At the r²SCAN+rVV10 level, the (110) facet of titanium antimonide TiSb2 in I4/mcm shows a vacuum work function of 5.0 eV. According to r²SCAN+rVV10, IrAsSe in Pca21 has a theoretical density of 10.89 g/cm³, an E_hull (compound itself excluded from the hull) of -143 meV per atom and a cohesive energy per atom of 5.08 eV atom⁻¹. In experiments on IrAsSe (pyrite-type derivative), the density is 10.97 g/cm³ (298 K, X-ray density). According to DFT-r2SCAN, Na2Mg2NiGa4Al18Ti2O41 in Cm has a theoretical density of 3.94 g/cm³, an E_hull (compound itself excluded from the hull) of 55 meV per atom and a cohesive energy per atom of 6.00 eV atom⁻¹. At the r²SCAN+rVV10 level, Os3Sb2S4 in P21/c shows a modulus of rigidity of 93 GPa and an E-modulus of 233 GPa. At the DFT-r2SCAN level, the Sc-Zr-Re-Os compound Sc2ZrRe3Os2 in R-3m shows a bulk modulus B_0 of 230 GPa. At the r²SCAN+U level, the potassium barium copper oxide K4BaCu6O12 in Cmmm shows a modulus of rigidity of 21 GPa and an E-modulus of 55 GPa. At the DFT-r2SCAN level, the (01-15) facet of rubidium potassium tin oxide RbKSn2O3 in R-3m shows a surface energy of 0.4 J m-2. According to DFT-r2SCAN, the vanadium silicide V3Si in P42/n (NM calculation) has an atomic volume of 13 A^3/atom. When V3Si (Pm-3n) is measured, the volume is 13.03 Å³/atom (diffraction). At the SCAN level, the barium zinc germanide Ba4Zn4Ge19 in R3c shows a calculated direct band gap of 0.55 eV and a calculated band-gap energy (incl. SOC) of 0.45 eV. According to DFT-r2SCAN, CuAlSi2P4 in Pmn21 has a modulus of rigidity of 61 GPa and an E-modulus of 152 GPa. At the vdW-DF3-opt2 level, Ba2ZrSe2S2 in I4/mmm shows a net magnetization of 0.0 Bohr magnetons per atom. At the DFT-r2SCAN level, the (110) facet of Fe-Cu-Al compound FeCu2Al2 in I4/mmm (NM calculation) shows a surface energy of 2.0 J m-2.